Simulation summary

[DFT (LDA)] monoclinic Zr4SSe6Te (Pm) (remark: doubtful: it includes the strain energy of another functional's geometry): enthalpy of formation = -1.19 eV per atom
[PBE+D3(BJ)] Sn3S2Se4 (C2/m) (remark: doubtful): one-third of the trace of the high-frequency dielectric tensor = 11.13, n_avg (long-wavelength limit, mean over directions) = 3.336
[DFT-PBE] monoclinic Fe11Mo6C5 (C2/m): a-axis lattice constant = 10.88 angstrom, lattice parameter b = 7.648 angstrom, c = 6.506 angstrom, ∠(a, c) of the conventional cell = 120.5 degrees
[DFT-PBEsol] InGaAl2N4 (Cm), -1.2% uniaxial strain along [010] (remark: without LO-TO splitting): ω_max(Γ) = 722 cm⁻¹
[PET-OMAD-S (machine-learned potential)] orthorhombic GeBi2Se2Te2 (Imm2): mean atomic volume = 30.2 Å^3/atom
[GLLB-SC] monoclinic Ga2Al2P2AsSb (Cm), biaxial ε∥ = -0.5%, (100) plane: calculated band gap Eg = 1.12 eV
[GFN1-xTB (tight binding)] rhombohedral Bi2Te2Se (R3m), uniaxially strained by +1.6% along [1-100]: mean atomic volume = 28.9 Å^3/atom
[PBE+D3(BJ)] hexagonal VMoS2Se2 (P-6m2), biaxial ε∥ = +1.5%, (0001) plane: magnetic moment per atom = 0.12 μB/atom
[DFT-PBE] orthorhombic HgCuAgI4 (P222), biaxial ε∥ = +2.4%, (100) plane (remark: without LO-TO splitting): ω_max(Γ) = 131 cm⁻¹
[DFT (LDA)] rhombohedral SnAl2MgO6 (R32): directionally averaged hole effective mass (harmonic mean) = 0.692 m_0
[PBE+U] monoclinic Mn2Rb3O2F7 (C2/c): magnetic moment per atom = 0.43 μB/atom
[DFT-PBEsol] monoclinic Sn2CdO3 (C2/m), +2.4% [010] uniaxial strain, lateral dimensions fixed: electron effective mass = 0.45 m_0
[MACE-MPA-0 (machine-learned potential)] SnSi3C4 (P-43m), +0.5% biaxial strain in the (111) plane: mean atomic volume = 11.9 Å^3/atom
[DFT-PBE] tetragonal InCr2LiF8 (I422), biaxial ε∥ = +1.2%, (001) plane: magnetic moment per atom = 0.67 μB/atom
[DFT-PBEsol] monoclinic In2S2Se (Cc), biaxial ε∥ = -1.5%, (001) plane: mean atomic volume = 22.7 Å^3/atom
[MACE-MPA-0 (machine-learned potential)] cubic Ni (Fd-3m): mean atomic volume = 11.5 Å^3/atom; vs experiment: Ni (Fm-3m): volume = 10.94 Å³/atom (diffraction)